Computed values

Sr2RuGa (R3m), -0.75% biaxial strain in the (0001) plane
functional: MS-PBEl
calculated band gap Eg: 0.00 eV

rhombohedral Ba3Ta2O8 (R-3m, rhombohedral)
functional: HSEsol
calculated band gap Eg: 5.92 eV

trigonal InGa3P3Sb (P3m1, trigonal), 3 GPa
functional: PBE0
calculated band gap Eg: 1.00 eV

rhombohedral BaSbO3 (R-3, rhombohedral), under biaxial strain of -0.75% in the (11-20) plane
functional: GW (G0W0 from r²SCAN)
calculated band gap Eg: 1.67 eV
experimental value: unstrained BaSbO3 (breathing-distorted cubic perovskite, Fm-3m): smallest direct gap = 2.54 eV (powder, 300 K, diffuse reflectance spectroscopy)

Sn2Ge5C (Cmm2), +1.6% biaxial strain in the (100) plane
functional: DFT (LDA)
calculated band gap Eg: 0.00 eV

orthorhombic WRu (Pmma, orthorhombic)
functional: HSEsol+SOC
calculated band gap Eg: 0.00 eV
experimental value: WRu (phase not stated): band gap = 0 eV (a metal, no gap)

rhombohedral Li2SnBr6 (R-3, rhombohedral), 4 GPa
functional: HSE06+D3
calculated band gap Eg: 3.18 eV

K2Ag2SeTe (P-6m2)
functional: r²SCAN0
calculated band gap Eg: 1.68 eV

rhombohedral ScGaAl2N4 (R3m, rhombohedral)
functional: DD-r²SCANH
calculated band gap Eg: 4.37 eV

monoclinic Zn2GaAl (C2/m, monoclinic), 4 GPa
functional: DFT-r2SCAN
calculated band gap Eg: 0.00 eV

cubic ScPtAs (F-43m, cubic)
functional: DFT-HSE06
calculated band gap Eg: 0.15 eV

orthorhombic Ca2CdZnTe2Se2 (Pmm2, orthorhombic)
functional: DFT-HSE06
calculated band gap Eg: 1.97 eV

CaTi2Cu3 (P4/mmm)
functional: DFT-HSE06
calculated band gap Eg: 0.00 eV

CaTi2O4-type magnesium aluminate
functional: r²SCANh
calculated band gap Eg: 7.10 eV

rhombohedral InGaZnO4 (IGZO) (R3m, rhombohedral), under biaxial strain of -0.5% in the (10-10) plane
functional: DFT-HSE06
calculated band gap Eg: 2.98 eV
experimental value: unstrained InGaZnO4 (R-3m): band gap = 3.5 eV (single crystal)

monoclinic NbAs2 (niobium diarsenide) (C2/m, monoclinic), under biaxial strain of +1% in the (001) plane
functional: optB86b-vdW
calculated band gap Eg: 0.00 eV
experimental value: unstrained NbAs2 (C2/m): band gap = 0 eV (a metal, no gap)